With DFT-r2SCAN, we obtain for RbAu<sub>3</sub>Se<sub>2</sub> (P-3m1) an ε(0) of 10. With DFT-r2SCAN, we obtain for Tl<sub>2</sub>SrO<sub>2</sub> (P-3m1) an ε(0) of 19. With DFT-r2SCAN, we obtain for Ga<sub>2</sub>Si<sub>4</sub>O<sub>11</sub> (P1) an ε(0) of 5. With DFT-r2SCAN, we obtain for orthorhombic ZnGeS2 (Pnma) an ε(0) of 11. Calculations on Zr2(CN2)N2 (P-3m1) with r2SCAN+rVV10 yield an ε(0) of 18. With DFT-r2SCAN, we obtain for TlBiO<sub>2</sub> (C2/c) an ε(0) of 15. With r2SCAN+rVV10, we obtain for Pb2ThO4 (I4/mmm) an ε(0) of 18. Calculations on LaBr<sub>4</sub>O<sub>2</sub>(ClO<sub>2</sub>) (P1) with r2SCAN+rVV10 yield an ε(0) of 11. Calculations on CsInO<sub>2</sub> (I-42d) with DFT-r2SCAN yield an ε(0) of 12. With r2SCAN+rVV10, we obtain for TlPdPS<sub>4</sub> (P4<sub>2</sub>/mcm) an ε(0) of 11. With DFT-r2SCAN, we obtain for NaTaO<sub>3</sub> (R3c) an ε(0) of 87. Measurements on NaTaO3 (Pnma) find a static permittivity of 113.8 (polycrystal, microwave measurement at 3.52 GHz). With DFT-r2SCAN, we obtain for LiAlMo2O8 (P2) an ε(0) of 18. Calculations on LaBO3 (Pnma) with DFT-r2SCAN yield an ε(0) of 14. In experiments on LaBO3 (Pnma), the static permittivity is 12.5 (ceramic, at microwave frequency). Calculations on NaAlSiS<sub>4</sub> (I-4) with DFT-r2SCAN yield an ε(0) of 7. With DFT-r2SCAN, we obtain for NaGaO<sub>2</sub> (Pna2<sub>1</sub>) an ε(0) of 6. With r2SCAN+rVV10, we obtain for AgSnCl<sub>3</sub> (R3c) an ε(0) of 15. With DFT-r2SCAN, we obtain for La<sub>3</sub>AlS<sub>6</sub> (Pnn2) an ε(0) of 18. Calculations on TlHgF<sub>2</sub> (C2/m) with r2SCAN+rVV10 yield an ε(0) of 13. Calculations on AuScS2 (R-3m) with r2SCAN+rVV10 yield an ε(0) of 12. Calculations on Cs4Na3Ac7O14 (R3m) with DFT-r2SCAN yield an ε(0) of 20. With DFT-r2SCAN, we obtain for BaZnB<sub>2</sub>O<sub>5</sub> (C2) an ε(0) of 8. With r2SCAN+rVV10, we obtain for Cd2As3I (C2/c) an ε(0) of 17. With DFT-r2SCAN, we obtain for anti-La2O3-type Mg<sub>3</sub>N<sub>2</sub> an ε(0) of 21. Calculations on PdPtGe2Se2 (P21) with r2SCAN+rVV10 yield an ε(0) of 29. Calculations on GaAlW2O8 (Cm) with DFT-r2SCAN yield an ε(0) of 25. Calculations on CsNaLi<sub>3</sub>Cl<sub>5</sub> (Pmc2<sub>1</sub>) with DFT-r2SCAN yield an ε(0) of 6. With DFT-r2SCAN, we obtain for Li<sub>2</sub>CdGeO<sub>4</sub> (I-42m) an ε(0) of 8. Calculations on NaPbLaCl<sub>6</sub> (P3) with r2SCAN+rVV10 yield an ε(0) of 16. With DFT-r2SCAN, we obtain for CaGa<sub>2</sub>S<sub>4</sub> (Fddd) an ε(0) of 10. Experiment gives it a static permittivity of 15 (orthorhombic). Calculations on ErScO<sub>3</sub> (R-3) with DFT-r2SCAN yield an ε(0) of 17. With DFT-r2SCAN, we obtain for Ga2S3 (Imm2) an ε(0) of 9. In experiments on Ga2S3 (γ, F-43m), the static permittivity is 7.5 (298 K, infrared reflectivity). With DFT-r2SCAN, we obtain for AcTaSiO<sub>6</sub> (P312) an ε(0) of 18.